DFT results

PBE run on In₂GaAlN₄ in #6, neutral N vacancy (V_N) (site 3 of 4), 32-atom supercell, referenced to the pure elements finished: formation energy = 2.30 eV
SevenNet-l3i5+D3(BJ) (machine-learned potential) run on KNa₃Ta₂Nb₂O₁₂ in #115 finished: V/N = 12.7 Å3/atom
CHGNet 0.3.0+D3(BJ) (machine-learned potential) run on ZrWO5 in Cc finished: V/N = 12.7 Å3/atom
r2SCAN run on NbWS₄ in #6, freestanding sheet, 4-layer slab finished: WF = 6.13 eV
HSE06@PBE run on KSbP₂S₇ in #5 finished: calculated largest eigenvalue gap in the neighborhood of the Fermi level = 2.969 eV, calculated ε(lowest unoccupied) − ε(highest occupied) = 2.969 eV
PBE+D3(BJ) run on 1T-HfSe₂, freestanding sheet, 4-layer slab finished: calculated bandgap energy = 0.36 eV [measured: bulk HfSe2 (P-3m1): band gap = 1.1 eV]
PBE run on Ni₁₂AlGeSi₂ in #139 finished: alloy formation enthalpy from the P4/mmm parent compounds Ni₆GeSi and Ni₆AlSi = 0.815 meV/atom
PBEsol run on ordered Sn₀.₂₅Si₀.₇₅(100) slab in #51, 7.9-Å-thick slab passivated with hydrogen finished: IP = 4.63 eV
SevenNet-0 (machine-learned potential) run on TiCrO₄(010) slab in #65, 9.7 Å thick finished: surface energy = 0.30 J m⁻²
PBEsol run on beta-SbO2 in C2/c finished: smallest interatomic separation = 1.993 Å
BLYP run on ilmenite NiTiO₃ in #148 (remark: not the ground state; doubtful: it includes the strain energy of another functional's geometry) finished: E_f = -2.25 eV per atom [measured: formation enthalpy = -1202 kJ/mol (298 K, Kubaschewski's thermochemical tables)]
revPBE run on Ge₈S₄TeSe₃ in #8 finished: CBM effective mass = 0.30 m0